Calculated properties

| Compound | Space group | Case | Method | Mean atomic volume [Å^3/atom] | expt. |
|---|---|---|---|---|---|
| PtTe4 | #12 | - | r²SCAN+D4 | 31 | - |
| TbRe2SiC | Cmcm | - | r2SCAN meta-GGA | 16 | - |
| delafossite LaCuO2 | - | - | r2SCAN meta-GGA | 18 | volume = 18.10 Å³/atom (diffraction) |
| nickel disulfide | #15 | - | r²SCAN+rVV10 | 15 | NiS2 (Pa-3): volume = 15.32 Å³/atom (295 K, diffraction) |
| La3AsS3 | #9 | - | r²SCAN+rVV10 | 25 | - |
| Gd2SnI2 | P-3m1 | - | HSE06+D3 | 34 | - |
| CaTh2N3 | #164 | - | DFT (PBE) | 17 | - |
| La3Zr2N6 | #139 | - | r2SCAN meta-GGA | 16 | - |
| AcCuSi | #187 | - | r2SCAN meta-GGA | 23 | - |
| TlSbO2 | #82 | - | r²SCAN+rVV10 | 19 | - |
| Nd4O4Se3 | #38 | - | r2SCAN meta-GGA | 20 | volume = 19.66 Å³/atom (293 K, diffraction) |
| brownmillerite Sr2In2O5 | - | - | r2SCAN meta-GGA | 16 | volume = 15.46 Å³/atom (diffraction) |
| MgPt2 | #140 | - | DFT (PBE) | 16 | - |
| PrNiAs2 | #129 | - | r2SCAN meta-GGA | 20 | - |
| PrBiO3 | #156 | - | r2SCAN meta-GGA | 16 | - |
| GaAlTe5 | #82 | - | r²SCAN+rVV10 | 32 | - |
| RhOF | #31 | - | r2SCAN meta-GGA | 11 | - |
| YInF6 | P-6 | - | r²SCAN+rVV10 | 12 | - |
| LaRhGe | #14 | - | r2SCAN meta-GGA | 22 | - |
| ordered Li2Mg0.5Zn0.5O2 | #164 | - | r2SCAN meta-GGA | 9 | - |
| HfSiAs | P4/nmm | - | r2SCAN meta-GGA | 18 | - |
| MgBeTe2 | #122 | - | r²SCAN+rVV10 | 28 | - |
| BaPd2Ag | #166 | - | r2SCAN meta-GGA | 21 | - |
| LaAcTh10 | #156 | no spin | r²SCAN+rVV10 | 33 | - |
| Li2ZnIn2O5 | #8 | - | r2SCAN meta-GGA | 11 | - |
| SrSiF6 | R-3m | - | r2SCAN meta-GGA | 12 | - |
| K2Te2S | #9 | - | r²SCAN+rVV10 | 33 | - |
| BaAc2MgO5 | I4/mcm | - | r2SCAN meta-GGA | 17 | - |
| AgTe3 | #123 | - | r²SCAN+rVV10 | 28 | AgTe3 (R3m): volume = 28.44 Å³/atom (diffraction) |
| GaAlS3 | #164 | - | r2SCAN meta-GGA | 21 | - |
| MgPt | Fm-3m | - | r²SCAN+rVV10 | 18 | - |
| Te3I | #166 | - | r²SCAN+rVV10 | 34 | - |